PBEsol predicts that Hg3STe2 [P3m1] has a lowest q = 0 optical phonon frequency ν_opt (minus sign if imaginary) of 17.02 cm⁻¹.

MS-B86bl gives MoFe3Si2 [P4/mmm, no. 123] a volume per atom of 11 A^3/atom.

evGW@r2SCAN gives ZrAs2O6F2 [P-3m1, no. 164] a computed band-gap energy of 8.0 eV.

LDA gives Ca2AgIn [P4/mmm] a volume per atom of 24 A^3/atom.

GFN1-xTB (tight binding) predicts that 2H-tungsten disulfide [P63/mmc, no. 194] (remark: doubtful: it relaxed to a cell whose proportions differ from the given one's by over 8%) has a lowest q = 0 optical phonon frequency ν_opt (minus sign if imaginary) of 23.51 cm⁻¹.

PBEsol predicts that Gd3AlC [Pm-3m, no. 221] has a lattice parameter a of 4.873 angstrom, a D_calc of 7.331 g/cm3, a mean nearest-neighbour distance of 2.638 angstrom, a shortest center-to-vertex distance in the Gd coordination polyhedron of 2.436 angstrom and a maximum first-shell Gd–neighbour separation r_max of 2.436 angstrom.

HSE06 predicts that La4YLiS8 [I-4, no. 82] has a computed band-gap energy of 2.8 eV.

HSE06 gives Pd2MgCu3 [P4/mmm, no. 123] an electronic density of states near the Fermi level (within about 0.2 eV) of 0.244 states/eV per atom.

r2SCAN predicts that Hg3ZnS3Te [Pm] (on the lattice of Cd3ZnS3Te) has a mean nearest-neighbour distance of 2.473 angstrom and an average Hg-site bond length (4 nearest neighbors) of 2.607 angstrom.

B3LYP predicts that CaMgSe2 [P4/mmm] (-1.5% biaxial strain in the (100) plane, other dimensions held) has a computed smallest direct gap of 2.752 eV.

r2SCAN predicts that WMo7 [I4/mmm, no. 139] has a volume per atom of 16 A^3/atom.

LDA gives Cs2RuBr5Cl [I4mm, no. 107] a magnetic moment of 0.2 μB per atom.

r2SCAN+D3(BJ) predicts that SiSSe [Ima2] (at 4 GPa) has a lowest q = 0 optical phonon frequency ν_opt (minus sign if imaginary) of 103.6 cm⁻¹.

PBEsol predicts that AgZnGe [F-43m, no. 216] has an enthalpy of formation of 0.2 eV/atom.

PET-OMAD-S+D3(BJ) (machine-learned potential) predicts that MgTiRhGa [F-43m, no. 216] has a lowest q = 0 optical phonon frequency ν_opt (minus sign if imaginary) of 175.8 cm⁻¹.

optB88-vdW gives Sc3AlO [Pmmm] (on the lattice of Sc3InO) a computed band-gap energy of 0.0 eV.

HSE06 predicts that Sr4GeTeI2 [P2/m] (-1.5% uniaxial strain along [100]) has a volume per atom of 39 A^3/atom.

PET-OMat-S (machine-learned potential) predicts that CaAl2O4 [P21/m] (-2.4% uniaxial strain along [100]) has a volume per atom of 10 A^3/atom. Experimentally, unstrained CaAl2O4 (P21/c) has a volume of 12.76 Å³/atom (diffraction).

HISS gives rock-salt cadmium sulfide [Fm-3m, no. 225] (-0.5% biaxial strain in the (110) plane) a computed smallest direct gap of 3.490 eV, a strain energy E_s of 0.469 meV per atom and an average in-plane stress (σ_xx + σ_yy)/2 (tensile > 0) of -0.753 GPa. In experiments on unstrained CdS (greenockite, P63mc), the band gap is 2.4 eV.

PBEsol gives CsNa2BiBr6 [R3, no. 146] a directional harmonic mean hole mass ⟨1/m_h*⟩⁻¹ of 2.680 m_e, a G_H of 4.64 GPa, an isotropic Young's modulus in the Voigt–Reuss–Hill (VRH) scheme of 12.45 GPa, a single-crystal elastic constant C11 of 19.42 GPa and a single-crystal elastic constant C12 of 11.54 GPa.

r2SCAN+D3(BJ) gives YMgNS [R-3m] a volume per atom of 18 A^3/atom.

PBEsol predicts that KB3S5 [P1, no. 1] (-1.2% uniaxial strain along [010]) has a strain energy E_s of 1.305 meV per atom and a tension-positive uniaxial stress of -1.438 GPa.

r2SCAN predicts that La4N2Te3 [C2/c, no. 15] (on the lattice of La4N2Se3) has a lowest q = 0 optical phonon frequency ν_opt (minus sign if imaginary) of 65.13 cm⁻¹.

r2SCAN+D3(BJ) predicts that AgNCO [P21/m, no. 11] (+2% biaxial strain in the (001) plane, other dimensions held) has a mean nearest-neighbour distance of 1.422 angstrom, a shortest center-to-vertex distance in the N coordination polyhedron of 1.200 angstrom and a maximum first-shell N–neighbour separation r_max of 1.200 angstrom.

PBEsol predicts that Ir2Pt [Immm, no. 71] has a lowest q = 0 optical phonon frequency ν_opt (minus sign if imaginary) of 111.6 cm⁻¹, a total EPC strength λ of 0.445 and a conduction-electron mean free path at 300 K of 6.085 nm.

rVV10 gives Zr2SSeTe2 [P3m1, no. 156] (+1% uniaxial strain along [11-20], other dimensions held) (remark: without LO-TO splitting) a highest-frequency Γ mode without LO–TO splitting of 271 cm⁻¹.

rev-vdW-DF2 predicts that 3R-MoSe2 [R3m] has a lowest q = 0 optical phonon frequency ν_opt (minus sign if imaginary) of 165.0 cm⁻¹.

PBEsol+DMFT predicts that PdPtCl6 [R-3, no. 148] has a maximum PM-phase persistent d-shell moment of 1.090 μB and an instantaneous d-shell moment (maximum over sites) of 1.349 μB.

r2SCANh gives Pb2CdSn2S5 [R-3m, no. 166] a computed band-gap energy of 0.8 eV.

r2SCAN gives CsRbPb2I6 [Pmn21, no. 31] a lowest q = 0 optical phonon frequency ν_opt (minus sign if imaginary) of 16.62 cm⁻¹.

PBEsol+SOC predicts that NiVF6 [R-3, no. 148] (remark: not the ground state) has an electronic density of states near the Fermi level (within about 0.2 eV) of 0.997 states/eV per atom, a maximum site-projected spin moment of 1.624 μB and a maximum on-site orbital magnetic moment (absolute value) of 0.161 μB.

HSE06 predicts that Ga2AlNSb2 [I-4m2, no. 119] has an electronic density of states near the Fermi level (within about 0.2 eV) of 0.322 states/eV per atom.